First-principles data

Calculations on MgGa2GeN4 (space group I-42m) with DFT (PBEsol) yield a mean atomic volume of 11.5 Å³ per atom. With MS0, we obtain for PdSn$_2$ (space group #225) (-3% uniaxial strain along [001]) a mean atomic volume of 21.9 Å³ per atom. Experiment gives unstrained PdSn2 (I41/acd) a volume of 21.37 Å³/atom (diffraction). Calculations on BaAl2S2Se2 (space group Cccm) with DFT (PBEsol) yield a mean atomic volume of 26.5 Å³ per atom. Calculations on Zr$_3$NiAgCuAl$_3$ (space group #174) with vdW-DF-C09 yield a mean atomic volume of 16.8 Å³ per atom. With HSE06 hybrid DFT, we obtain for Ba$_3$Al$_2$MoO$_9$ (space group #164) (at 2 GPa) a mean atomic volume of 12.1 Å³ per atom. With HISS, we obtain for CaFeOS (space group #4) (+2.4% biaxial strain in the (100) plane) a mean atomic volume of 18.4 Å³ per atom. When unstrained CaFeOS (P63mc) is measured, the volume is 17.29 Å³/atom (293 K, diffraction). Calculations on TiMoAlN (space group P-6m2) with MS2 yield a mean atomic volume of 13.0 Å³ per atom. With rev-vdW-DF2, we obtain for digallium tritelluride (Ga$_2$Te$_3$) (space group #109) (+0.75% biaxial strain in the (001) plane) a mean atomic volume of 36.2 Å³ per atom. With r2SCAN meta-GGA, we obtain for ordered GaAs$_{0.75}$P$_{0.25}$ (space group #215) a mean atomic volume of 22.1 Å³ per atom. Calculations on SbAlSe$_3$ (space group #160) with r²SCAN+rVV10 yield a mean atomic volume of 24.1 Å³ per atom. With PET-MAD-S 1.6 (machine-learned potential), we obtain for CaSrNF (space group #160) a mean atomic volume of 17.6 Å³ per atom. With PET-OMAD-S (machine-learned potential), we obtain for Ba$_2$SrAs$_2$ (space group #164) (-1.5% biaxial strain in the (0001) plane) a mean atomic volume of 34.5 Å³ per atom. With DFT-LDA, we obtain for As2Te3 (space group C2/m) a mean atomic volume of 26.7 Å³ per atom. With HSEsol, we obtain for Ti2Co (space group I4/mcm) a mean atomic volume of 14.2 Å³ per atom. In experiments on Ti2Co (Fd-3m), the volume is 12.70 Å³/atom (diffraction). With optB88-vdW, we obtain for Ca2YZn3 (space group P4/mmm) a mean atomic volume of 23.6 Å³ per atom. Calculations on SnGe5Si2 (space group R3m) with optB88-vdW yield a mean atomic volume of 24.7 Å³ per atom. Calculations on Y2O2Se (space group P-3m1) (+3.6% biaxial strain in the (0001) plane) with DFT (PBEsol) yield a mean atomic volume of 17.6 Å³ per atom. With r2SCAN meta-GGA, we obtain for ordered TiPdGe$_{0.5}$Si$_{0.5}$ (space group #160) a mean atomic volume of 16.9 Å³ per atom. Calculations on MgZrIrCo (space group #216) with MACE-MPA-0 (machine-learned potential) yield a mean atomic volume of 16.0 Å³ per atom. Calculations on HfTiCN (space group P2/m) with PET-OMat-S (machine-learned potential) yield a mean atomic volume of 11.0 Å³ per atom. With DFT (PBEsol), we obtain for LaIr$_2$B$_2$C (space group #139) a mean atomic volume of 12.9 Å³ per atom. Calculations on ordered HgS$_{0.75}$Te$_{0.25}$ (space group #38) with HSE06 hybrid DFT yield a mean atomic volume of 28.3 Å³ per atom. With PET-OMAD-S (machine-learned potential), we obtain for BaPtAuGe2 (space group I-4m2) a mean atomic volume of 21.5 Å³ per atom. With DFT (PBEsol), we obtain for Li$_3$Ga (space group #225) a mean atomic volume of 15.6 Å³ per atom.